Computed values

crystal; symmetry; case; theory; remark; result; experiment
Mg₅In; P4/mmm, No. 123; -; r2SCAN meta-GGA; -; "ρ 2.872 g/cm³; mean nearest-neighbor separation 3.172 Å; unit-cell parameter a 3.184 Å; unit-cell edge length c 13.48 Å; avg. NN distance at the Mg site (12 neighbors) 3.184 Å"; -
AlFeCo₂; Fm3̄m, No. 225; uniaxially strained by -1.5% along [111]; r2SCAN meta-GGA; -; net spin moment 1.25 Bohr magnetons per atom; unstrained AlFeCo2 (Fm-3m): saturation moment per atom = 1.175 μB (polycrystal, 10 K, M-H loop)
CuAuBa; P6̄m2, No. 187; -; r2SCAN+D3(BJ)-ATM; -; enthalpy of formation -0.45 eV atom⁻¹; -
PtZr₂H₂; I4/mmm, No. 139; -; HISS; -; V/N 12.9 Å³/atom; -
rock-salt SrO; Fm3̄m, No. 225; under biaxial strain of +1.2% in the (110) plane; DFT (PBEsol); -; "lowest Γ-point phonon frequency excluding acoustic modes (imaginary reported as negative) 179.0 cm⁻¹; average high-frequency dielectric constant 3.880; long-wavelength index of refraction (isotropic average) 1.970"; "unstrained SrO (Fm-3m): refractive index = 1.87 (average index); unstrained SrO (rock salt, Fm-3m): electronic permittivity = 3.3"
Co₃RuY₂; R3̄m, No. 166; -; HISS; without LO-TO splitting; highest phonon wavenumber at q = 0 (without LO–TO splitting) 272 cm⁻¹; -
CrCuBaAs₂; I4̄m2, No. 119; -; HSE06 hybrid DFT; -; V/N 22.4 Å³/atom; -
Ga₄V₂Hf; I4/mmm, No. 139; -; r2SCAN meta-GGA; -; V/N 15.1 Å³/atom; -
In₄BAs₄Sb; R3m, No. 160; -; r2SCAN meta-GGA; -; "ρ 5.585 g/cm³; mean nearest-neighbor separation 2.493 Å; unit-cell parameter a 4.199 Å; unit-cell edge length c 52.06 Å; avg. NN distance at the B site (4 neighbors) 2.412 Å"; -
Rh₂MoMg; P4/mmm, No. 123; -; PET-OMat-S (machine-learned potential); -; V/N 15.0 Å³/atom; -
CuSrTeF; P4/nmm, No. 129; uniaxially strained by +2.4% along [100]; r2SCAN meta-GGA; -; ε(0) 13.0; -
RuNi₃Nb₈; C2/m, No. 12; ε_biax = -3% in the (001) plane, all other strains zero; HSE06 hybrid DFT; -; calculated energy band gap 0.00 eV; -
Ta₂CaO₆; P4/mmm, No. 123; in the SrTa₂O₆ lattice; DFT (PBEsol); -; calculated energy band gap 2.00 eV; unstrained Ta2CaO6 (phase not stated): band gap = 4.0 eV
VHf₃O₈; Immm, No. 71; -; AM05; doubtful: it includes the strain energy of another functional's geometry; formation energy referenced to the P42/mnm phases of VO₂ and HfO₂ 70.17 meV atom⁻¹; -
Cs2KAuF6; Fm-3m; -; OFR2; -; V/N 19.5 Å³/atom; -
HgRh₂Nb; Fmmm, No. 69; -; r2SCAN+SOC; -; electronic DOS in a window of about ±0.4 eV centered on the Fermi energy 0.419 states/eV per atom; -
W3S5Se; P3m1; -; GFN1-xTB (tight binding); "doubtful: it relaxed to a cell whose proportions differ from the given one's by over 8%; without LO-TO splitting"; highest phonon wavenumber at q = 0 (without LO–TO splitting) 445 cm⁻¹; -
Ni₂SiO₄; Fd3̄m, No. 227; -; rigid-ion Morse (force field); without LO-TO splitting; highest phonon wavenumber at q = 0 (without LO–TO splitting) 892 cm⁻¹; highest zone-centre phonon = 848 cm⁻¹ (Raman)
BiMgO₃; R3, No. 146; -; DFT (PBEsol); -; "lowest Γ-point phonon frequency excluding acoustic modes (imaginary reported as negative) 101.1 cm⁻¹; average high-frequency dielectric constant 5.855; long-wavelength index of refraction (isotropic average) 2.420"; -
Al₃ScC₃; P6₃/mmc, No. 194; -; r2SCAN meta-GGA; -; V/N 11.6 Å³/atom; volume = 11.68 Å³/atom (diffraction)
Al₂GaAs₃; Immm, No. 71; -; rSCAN; -; calculated energy band gap 0.00 eV; -
CaCs₂Se₂; Ibam, No. 72; -; DFT-LDA; -; V/N 38.2 Å³/atom; -
Ni₂In₃; Immm, No. 71; -; r2SCAN+rVV10; -; calculated energy band gap 0.00 eV; -
Zn₃CaBa₂O₃S₃; R3, No. 146; under biaxial strain of -4.5% in the (0001) plane; r2SCAN meta-GGA; -; "energy difference ΔE with respect to the unstrained lattice 34.95 meV atom⁻¹; average in-plane normal stress (+ tensile, − compressive) -6.548 GPa"; -